We ran PBE+D3 on LiLuF4 (LuLF) [I41/a] and found that its elastic stiffness constant C33 is 165 GPa, its elastic stiffness constant C44 is 39.1 GPa and its elastic stiffness constant C66 is 23.3 GPa. As measured, CuV2S4 (Fd-3m) has a = 9.82 Å (cubic normal spinel, 150 K, synchrotron powder XRD Rietveld). We ran LAK on CuV2S4 [Fd-3m] and found that its length of lattice vector a is 10.008 Å. In the lab, CrSb2 (Pnnm) shows a band gap of 0.16 eV (300 to 550 K, thermal gap, resistivity versus temperature). When CrSb2 (chromium diantimonide) [Pnnm] is calculated with RPBE, the calculated band gap is 0.00 eV. Measurements on RbAuCl4 (C2/c) find a formation enthalpy of -614 kJ/mol (isoperibol solution calorimetry). We ran r²SCAN on RbAuCl4 (rubidium tetrachloroaurate) [C2/c] and found that its formation energy is -1.13 eV/atom. When Mg (P63/mmc) is measured, a = 3.21, c = 5.21 Å (hcp, 298 K). We ran vdW-DF2 on hcp Mg [P63/mmc] and found that its length of lattice vector a is 3.193 Å and its length of lattice vector c is 5.240 Å. Experiment gives ZnSb (Pbca) a volume of 24.41 Å³/atom (diffraction). When CdSb-type zinc monoantimonide is calculated with r²SCAN, the mean atomic volume is 24.5 Å³ per atom. As measured, CsBi2 (Fd-3m) has a = 9.76 Å (C15 Cu2Mg type). We ran MS2 on Laves phase CsBi2 [Fd-3m] and found that its length of lattice vector a is 9.636 Å. When tetragonal CsAuCl3 perovskite [I4/mmm] (on the r2SCAN+rVV10 structure) is calculated with LC-ωPBE, the calculated lowest direct bandgap is 5.17 eV. Experimentally, Pd3Sn (Pm-3m) has a = 3.976 Å (single crystal, powder X-ray diffraction). When Cu3Au-type Pd3Sn is calculated with GGA-PBE, the length of lattice vector a is 4.039 Å. When Cs2ZnGe3Te8 [P212121] is calculated with r²SCAN, the formation energy is -0.51 eV/atom. Experiment gives Na2Mg(CO3)2 (R-3) a bulk modulus of 68.6 GPa (single crystal, synchrotron single-crystal XRD in a diamond-anvil cell). We ran LDA on eitelite Na2Mg(CO3)2 and found that its bulk modulus B is 85 GPa. Measurements on SrCl2 (Fm-3m) find a C44 of 9.72 GPa (195 K, ultrasonic pulse echo). We ran BEEF-vdW on cubic strontium chloride and found that its elastic stiffness constant C33 is 64.4 GPa, its elastic stiffness constant C44 is 7.3 GPa and its elastic stiffness constant C66 is 7.3 GPa. Experimentally, BeBr2 (Ibam) has a = 5.569, b = 10.405, c = 5.543 Å (diffraction, on the paper's own axes). We ran r2SCAN0 on SiS2-type beryllium bromide and found that its length of lattice vector a is 5.807 Å, its lattice parameter b is 10.826 Å and its length of lattice vector c is 5.548 Å. Measurements on RuGa (Pm-3m) find a = 3.01 Å (CsCl type). We ran HSE06 on B2 RuGa [Pm-3m] and found that its length of lattice vector a is 2.993 Å. When Be4B (P4/nmm) is measured, the bulk modulus is 123 GPa (298 K, adiabatic). We ran revPBE on Be4B (tetraberyllium boride) [P4/nmm] and found that its bulk modulus B is 134 GPa. In the lab, CdO (Fm-3m) shows a volume of 12.94 Å³/atom (diffraction). We ran r2SCAN+rVV10 on B1 cadmium(II) oxide and found that its mean atomic volume is 12.9 Å³ per atom.